tetragonal KLuTe₄ in P4/nbm by PET-OMat-S (machine-learned potential) (remark: without LO-TO splitting) => highest phonon wavenumber at q = 0 (without LO–TO splitting) 173 cm^-1
tetragonal Cs₃TaSe₄ in I4̄2m by GAM (remark: without LO-TO splitting) => highest phonon wavenumber at q = 0 (without LO–TO splitting) 254 cm^-1
tetragonal TaPt₆Ga in P4/mmm by HSE06 (remark: without LO-TO splitting) => highest phonon wavenumber at q = 0 (without LO–TO splitting) 184 cm^-1
trigonal TaTi₇N₄ in P3m1 by MACE-MPA-0 (machine-learned potential) (remark: without LO-TO splitting) => highest phonon wavenumber at q = 0 (without LO–TO splitting) 496 cm^-1
XeC2O4F2 in C2/m by r²SCAN+D3(BJ) (remark: without LO-TO splitting) => highest phonon wavenumber at q = 0 (without LO–TO splitting) 2382 cm^-1
tetragonal Ba₂RuCdN in P4/mmm by HSE06 (remark: without LO-TO splitting) => highest phonon wavenumber at q = 0 (without LO–TO splitting) 613 cm^-1
tetragonal In₄NPAs₂ in P4̄m2 by MACE-MPA-0 (machine-learned potential) (remark: without LO-TO splitting) => highest phonon wavenumber at q = 0 (without LO–TO splitting) 387 cm^-1
C2H8IN in C2/m, at 4.5 GPa by HSE06+D3(BJ) (remark: without LO-TO splitting) => highest phonon wavenumber at q = 0 (without LO–TO splitting) 3207 cm^-1
hexagonal ZnS by r²SCAN (remark: without LO-TO splitting) => highest phonon wavenumber at q = 0 (without LO–TO splitting) 343 cm^-1 [experiment: ZnS (F-43m): highest zone-centre phonon 277 cm⁻¹ (Raman scattering at room temperature)]
rhombohedral Cu₂In₂SnSb in R3m by PBEsol (remark: without LO-TO splitting) => highest phonon wavenumber at q = 0 (without LO–TO splitting) 162 cm^-1
tetragonal MgIn₂ in I4/mmm, +1.5% strain applied along the [110] axis by vdW-DF-cx (remark: doubtful: the differences between the cells may be largely numerical noise or rounding; without LO-TO splitting) => highest phonon wavenumber at q = 0 (without LO–TO splitting) 188 cm^-1
Al6Te2Se3S in P3m1 by rev-vdW-DF2 (remark: without LO-TO splitting) => highest phonon wavenumber at q = 0 (without LO–TO splitting) 444 cm^-1